Computed values

MgCdSn2P4 (magnesium cadmium tin phosphide) (space group P2221) was studied in r²SCAN, where its average volume per atom equals 25 Å³/atom.
Within r²SCAN, RhZn2 (space group P4/mmm) is found to have an average volume per atom of 16 Å³/atom.
InSnP (space group P3m1) was studied in r²SCAN, where its average volume per atom equals 29 Å³/atom.
Within r²SCAN, Ba3In2Ge2 (barium indium germanide) (space group Immm) is found to have an average volume per atom of 35 Å³/atom.
Within r²SCAN, SrPbF5 (strontium lead fluoride) (space group Cmcm) is found to have an average volume per atom of 14 Å³/atom.
Within HSE06, ZnSc2S4 (zinc scandium sulfide) (space group Fd-3m) is found to have an average volume per atom of 21 Å³/atom.
K3ReH6 (space group Fm-3m) was studied in r²SCAN, where its average volume per atom equals 16 Å³/atom.
KLuCdPo3 (space group Cmcm) was studied in r2SCAN+rVV10, where its average volume per atom equals 35 Å³/atom.
Within GGA-PBEsol, BeGeF4 (space group Pmn21) is found to have an average volume per atom of 14 Å³/atom.
Within r²SCAN, Tl2HgI4 (space group I-42m) is found to have an average volume per atom of 41 Å³/atom.
Within r²SCAN, NaLa2Zn5Br2 (sodium lanthanum zinc bromide) (space group R-3m) is found to have an average volume per atom of 23 Å³/atom.
Within r²SCAN, Th8C (thorium carbide) (space group Fm-3m) is found to have an average volume per atom of 30 Å³/atom.
Within optB86b-vdW, LiTe3 (space group R-3m) is found to have an average volume per atom of 28 Å³/atom. Experimentally, LiTe3 (P-3c1) has a volume of 29.25 Å³/atom (diffraction).
Within r²SCAN, Sc2Cr3O12 (space group Ia-3d) is found to have an average volume per atom of 15 Å³/atom.
HfTaPb5Te (hafnium tantalum lead telluride) (space group P4/nmm) was studied in r2SCAN+rVV10, where its average volume per atom equals 28 Å³/atom.
NaLi2PdH3 (sodium lithium palladium hydride) (space group P4/mmm) was studied in r²SCAN, where its average volume per atom equals 11 Å³/atom.